Compound	Space group	System	Method	Result	lab value
BiGa₂Ge₄SbTe₁₂	P1	temperature: 600, bands: hse06, carriers: holes, doping: 19	phonons at Γ and the response to a field (r²SCAN+rVV10)	total (electronic + ionic) dielectric constant passed to AMSET 29.2; effective polar phonon energy 16 meV	-
Ti₂NbN₄ (010) surface	Cmmm	-	DFT-PBEsol	surface energy 0.96 J/m2	-
ordered BaZr₀.₁₂₅Ti₀.₈₇₅O₃	I4mm	-	r²SCANh	magnetization M 0.00 μ_B/atom	-
NbNiIr (101) surface	Pnma	spin polarization neglected	DFT-r2SCAN	surface energy 2.52 J/m2	-
Nb₂VSi₆	C222	-	DFT-r2SCAN	mass density 5.37 g/cc; energy relative to competing phases 25 meV/atom; cohesive energy 5.55 eV/atom; total density of states (TDOS) at E_F 0.41 per eV per atom	-
Ga₂GeAs₂	Imm2	-	DFT-HSE06	calculated smallest valence-to-conduction band separation at the same k-point 1.22 eV	-
Nb₁₅Si₄N₂₁	P3m1	-	DFT-r2SCAN	magnetization M 0.02 μ_B/atom	-
zirconium tungstate (ZrW₂O₈)	C2/m	(001) face	DFT-r2SCAN	surface energy 0.23 J/m2	-
GaSe	P-6m2	gap: HSE06, wavelength: 589, thickness: 500	HSE06 (with r²SCAN's spin-orbit coupling added)	calculated band gap including spin-orbit coupling 1.83 eV; calculated offset of the smallest direct gap above the band gap in the presence of spin-orbit interaction 0.00 eV	band gap 2.0 eV (300 K)
GaSbTe	Pnma	temperature: 300	DFT-r2SCAN	κ_L along the highest-κ direction at 300 K (r2SCAN, BTE) 9.58 W/mK; isotopically pure average lattice thermal conductivity at 300 K (r2SCAN, BTE) 5.26 W/mK; four-phonon contribution to the total scattering rate of heat-carrying phonons at 300 K (BTE, r2SCAN) 8.5 %; phonon mean free path at 50% cumulative lattice thermal conductivity at 300 K (BTE, r2SCAN) 50.7 nm; r2SCAN phonon thermal conductivity in the a direction at 300 K from Boltzmann transport theory 3.79 W/mK; κ_L along b at 300 K (r2SCAN, phonon BTE) 9.58 W/mK	-
Li₂CaN	P3m1	-	DFT-r2SCAN	mass density 1.57 g/cc; energy relative to competing phases 79 meV/atom; cohesive energy 3.01 eV/atom; total density of states (TDOS) at E_F 0.21 per eV per atom	-
VMo7	P4/mmm	-	DFT-r2SCAN	mass density 9.78 g/cc; energy relative to competing phases 1 meV/atom; cohesive energy 5.55 eV/atom; total density of states (TDOS) at E_F 0.48 per eV per atom	-
Al4Sb3As	P-43m	(311) surface	r²SCAN+rVV10	surface energy 0.92 J/m2	-
CdSb₂	I4₁22	-	r²SCAN+rVV10	magnetization M 0.00 μ_B/atom	-
CaNbPd6	Fm-3m	-	DFT-PBEsol	G 86 GPa; Young modulus 222 GPa	-
Ag₂CuPTeSe₃ (110) surface	Pmn2₁	-	DFT-r2SCAN	surface energy 0.20 J/m2	-
Sc₂OS (101̄1) surface	P6₃/mmc	-	r²SCAN+rVV10	surface energy 1.31 J/m2	-
2H-tungsten(IV) sulfide (0001) surface	-	-	r²SCAN+D4	surface energy 0.17 J/m2	-
strontium hafnium selenide (SrHfSe₃)	P6₃/mmc	-	r²SCAN+rVV10	formation energy -1.71 eV/atom	-
MnGa2Al2	Pn-3m	-	DFT-r2SCAN	bulk elastic modulus 86 GPa	-
Sn₃As₃P	I2₁3	temperature: 900, bands: hse06, carriers: holes, doping: 19	strained cells' levels (r²SCAN, without spin-orbit coupling)	deformation potential E_def of the valence band 1.3 eV	-
CaAlSi₄	R3̄m	-	DFT-r2SCAN	formation energy -0.20 eV/atom	-
Rb2GeSbOS3I	P21	-	r²SCAN+rVV10	magnetization M 0.00 μ_B/atom	-
BaLaScZrO₆	P2₁	-	DFT-r2SCAN	optical dielectric constant 4.54; lowest optical phonon frequency at Γ 87 cm^-1; maximum phonon frequency ω_max at Γ (with NAC) 738 cm^-1; average polar-mode frequency ⟨ω⟩ 163 cm^-1	-